ordered Zr$_{0.75}$Hf$_{0.25}$O$_2$ [Amm2, No. 38], uniaxial strain ε = -3% along [100] by PBE -> calculated minimum direct band gap 4.144 eV
ordered Cd$_{0.5}$Zn$_{0.5}$S [P3m1, No. 156], -3.6% [1$\bar{1}$00] uniaxial strain, lateral dimensions fixed by HSE06@PBE -> calculated minimum direct band gap 2.436 eV
BiNbO$_4$ [Cmmm, No. 65], under 8 GPa pressure by HSE03 -> calculated minimum direct band gap 1.961 eV; vs lab value: BiNbO4 (P-1): optical gap = 3.36 eV (at an unstated temperature, by diffuse reflectance, on a polycrystal)
InAlO$_3$ [P6$_3$/mmc, No. 194], ε$_{biax}$ = +1% in the (0001) plane, all other strains zero by PBEsol -> calculated minimum direct band gap 2.442 eV
MgSnO$_3$ [R32, No. 155] by HSE06+D3(BJ) -> calculated minimum direct band gap 4.074 eV
HfSnS$_2$Se$_2$ [P3m1, No. 156] by PBEsol -> calculated minimum direct band gap 1.139 eV
GaAl$_5$As$_6$ [Pmm2, No. 25], under biaxial strain of -3% in the (001) plane by HSE06@PBE -> calculated minimum direct band gap 2.163 eV
Ca2F3Cl [R3m] by PBEsol -> calculated minimum direct band gap 5.957 eV